Within RPBE, PbCaFeBiO6 (F-43m) is found to have a magnetic moment per atom of 0.30 μB/atom.
Cr2OSCl2 (Pmm2) (on the lattice of Cr2OSBr2) was studied in r2SCAN+rVV10, where its magnetic moment per atom equals 1.00 μB/atom.
Within r2SCAN+D3(BJ)-ATM, HfTi2VO8 (Pm) (+1.6% uniaxial strain along [100]) is found to have a magnetic moment per atom of 0.08 μB/atom.
Sr2ZrMnO6 (P4/mmm) was studied in HSE (remark: not the ground state), where its magnetic moment per atom equals 0.30 μB/atom.
Mn2La2O3Se2 (I4/mmm) (ferromagnetically ordered) was studied in GGA-PBE, where its magnetic moment per atom equals 1.08 μB/atom.
Within LDA, MnHgS2 (R3m) (remark: not the ground state) is found to have a magnetic moment per atom of 1.24 μB/atom.
Fe4NiMgO8 (R3m) (-2.4% biaxial strain parallel to (0001)) was studied in BLYP (remark: not the ground state), where its magnetic moment per atom equals 1.24 μB/atom. Measurements on Fe4NiMgO8 (alloy, Fd-3m) find a saturation moment per atom of 0.2132 μB (nanostructure, 5 K, SQUID saturation magnetization).
Within vdW-DF-cx, NiK2F4 (I4/mmm) is found to have a magnetic moment per atom of 0.29 μB/atom.
Pb2Fe3La (P6/mmm) (3 GPa) was studied in optB88-vdW, where its magnetic moment per atom equals 1.03 μB/atom.
CrCuTe2 (P-3m1) was studied in vdW-DF-cx, where its magnetic moment per atom equals 0.78 μB/atom.
Ru6Rh7Co (P3m1) was studied in GGA-PBEsol, where its magnetic moment per atom equals 0.11 μB/atom.
Mo2TiCrN4 (P2/m) was studied in r²SCAN, where its magnetic moment per atom equals 0.00 μB/atom.
Ni (Fm-3m) (+1.6% uniaxial strain along [001]) was studied in SCAN, where its magnetic moment per atom equals 0.74 μB/atom. In experiments on unstrained Ni (fcc, Fm-3m), the saturation moment per atom is 0.61 μB.
Within SCAN, Fe3LaBa2O9 (P-3m1) is found to have a magnetic moment per atom of 0.78 μB/atom.
Ni2PtFe (P-6m2) (+2.4% [1-100] uniaxial strain, lateral dimensions fixed) was studied in AM05, where its magnetic moment per atom equals 1.06 μB/atom.
In2CuGeO6 (P-6m2) (+3% (11-20) biaxial strain, out-of-plane dimension fixed) was studied in PBEsol+D3(BJ), where its magnetic moment per atom equals 0.10 μB/atom.
Within r²SCAN, Fe (I4/mmm) (-2.4% biaxial strain parallel to (110)) is found to have a magnetic moment per atom of 0.00 μB/atom. Experiment gives Fe (bct, I4/mmm) a saturation moment per atom of 2.2 μB (40 K, 0.8 nm film on MgO(001), Au capped, polarised neutron reflection).
Within LDA, TiCrN2 (P4/mmm) is found to have a magnetic moment per atom of 0.60 μB/atom.
Within HSEsol, FeO (I-4m2) (6 GPa) is found to have a magnetic moment per atom of 0.00 μB/atom.
Within LDA, an atomically thin sheet of VZrP2Cl2 is found to have a magnetic moment per atom of 0.15 μB/atom.
Within GGA-PBE, CuAl2-type CrSb2 (ferromagnetic (110) sheets with alternating magnetization) is found to have a magnetic moment per atom of 0.00 μB/atom. Experiment gives CrSb2 (I4/mcm) a saturation moment per atom of 0.4 μB (saturation moment).
Within revPBE, VFeC (P3m1) is found to have a magnetic moment per atom of 0.45 μB/atom.
MnB2 (P6/mmm) (+2.25% biaxial strain in the (0001) plane) was studied in LDA, where its magnetic moment per atom equals 0.00 μB/atom. In experiments on unstrained MnB2 (AlB2 type, P6/mmm), the saturation moment per atom is 0.0633 μB.
Within r²SCAN, h-MnYO3 (P6_3cm) is found to have a magnetic moment per atom of 0.80 μB/atom. When MnYO3 (hexagonal, P63cm) is measured, the saturation moment per atom is 0.04 μB (in a saturating field, average per Mn over oxygen-deficient strained film on Al2O3 with coexisting ferromagnetic and antiferromagnetic regions, SQUID magnetometry).